Q: What does r2SCAN+U give for monoclinic CaV2O6 (C2/c, monoclinic)?
A: The volume per atom is 17 Å3/atom.

Q: What does r2SCAN+U give for YCrTeO6 (P-31c)?
A: The volume per atom is 12 Å3/atom.

Task: estimate the r2SCAN+rVV10 result for monoclinic Ba(IO3)2 (P21/c, monoclinic).
Answer: volume per atom 19 Å3/atom

Task: estimate the r²SCAN result for tetragonal ZnAl2SnP4 (I-42m, tetragonal).
Answer: volume per atom 22 Å3/atom

Q: What does r²SCAN give for tetragonal TlCu4TeSe2 (P4/mmm, tetragonal)?
A: The volume per atom is 20 Å3/atom.

Q: What does r²SCAN give for orthorhombic NaCuO2 (Pnnm, orthorhombic)?
A: The volume per atom is 11 Å3/atom.
As measured, NaCuO2 (C2/m) has a volume of 11.45 Å³/atom (diffraction).

Q: What does r²SCAN give for triclinic TmY7Ac8O24 (P1, triclinic)?
A: The volume per atom is 16 Å3/atom.

Q: What does r²SCAN give for trigonal MgNiRhAl5 (P31m, trigonal)?
A: The volume per atom is 15 Å3/atom.